DFT results

When RuCo (No. 156) (+1.6% axial strain in the [0001] direction) is calculated with DFT-PBEsol, the density of electronic states g(E) within roughly 0.2 eV on either side of the Fermi level is 1.047 states/eV per atom, the spin polarization near EF is -11.13 %, the maximum site-projected spin moment is 1.443 Bohr magnetons, the E(ε) − E(0) is 3.945 meV/atom and the uniaxial stress σ (positive in tension) is 6.732 GPa.
We ran DFT (LDA) on InAl2As2Sb (Imm2) (-2% uniaxial strain along [001]) and found that its theoretical energy band gap is 0.38 eV.
We ran DFT-PBEsol on Hg2Cd2O3Se (No. 123) (remark: without LO-TO splitting) and found that its ω_max(Γ) is 548 cm⁻¹.
When zirconium silicon sulfide (No. 129) (+1.6% axial strain in the [100] direction) is calculated with DFT-PBE (remark: doubtful: differences from other cells or methods may come from unequal k-meshes, smearings or other settings; without LO-TO splitting), the ω_max(Γ) is 332 cm⁻¹. In the lab, unstrained ZrSiS (tetragonal PbFCl-type, P4/nmm) shows a highest zone-centre phonon of 347 cm⁻¹ (single crystal, 300 K, Raman spectroscopy).